Simulation summary

orthorhombic Ga$_2$Al$_3$P$_3$Sb$_2$ in Imm2 by rSCAN (remark: doubtful: it includes the strain energy of another functional's geometry) → formation energy -0.43 eV per atom
tetragonal Cu$_2$CdTiS$_4$ in I$\bar{4}$2m, ε_[100] = -1.5%, uniaxial by DFT-PBEsol → volume 19.5 Å³ per atom
tetragonal PNbO$_4$ in I4$_1$/a by DFT-PBEsol → density of states within about 0.4 eV of the Fermi level 0.464 states/eV per atom
Mg3BN3 in P4/mmm, at 10 GPa by B1WC → volume 9.8 Å³ per atom [lab value: Mg3BN3 (P63/mmc) at ambient pressure: volume = 12.46 Å³/atom (diffraction)]
tetragonal Sr$_2$Li$_2$CoO$_2$S$_2$ in I4/mmm, ε_[001] = +0.75%, uniaxial by PBEsol+DMFT → largest lasting moment of a d shell in the paramagnet 2.802 μB, largest instantaneous moment of a d shell 2.848 μB
tetragonal Co$_2$B in I4/mcm by DFT (LDA) → net magnetic moment 0.47 μB per atom [lab value: saturation moment per atom = 0.507 μB (printed per 3d atom)]
monoclinic Sr$_3$CaZn$_2$N$_3$Cl$_3$ in Cm by PET-MAD-S 1.6+D3(BJ) (machine-learned potential) → volume 19.2 Å³ per atom
perovskite YRuO$_3$, (010)-plane biaxial strain: +1.6% by DFT-PBEsol (remark: without LO-TO splitting) → highest zone-center phonon frequency 603 cm⁻¹
rhombohedral CaGeTe$_2$ in R$\bar{3}$m, pressure: 2 GPa by DFT-r2SCAN → static dielectric constant 53.4
hexagonal ZrMoP in P$\bar{6}$2m by DFT (LDA) → volume 15.4 Å³ per atom
monoclinic Cu$_4$Fe$_2$SiGeS$_8$ in Pm by HISS → mean electron effective mass 1.08 electron masses
monoclinic YCuSnSe$_2$S in Cc by B3LYP → calculated smallest direct gap 2.739 eV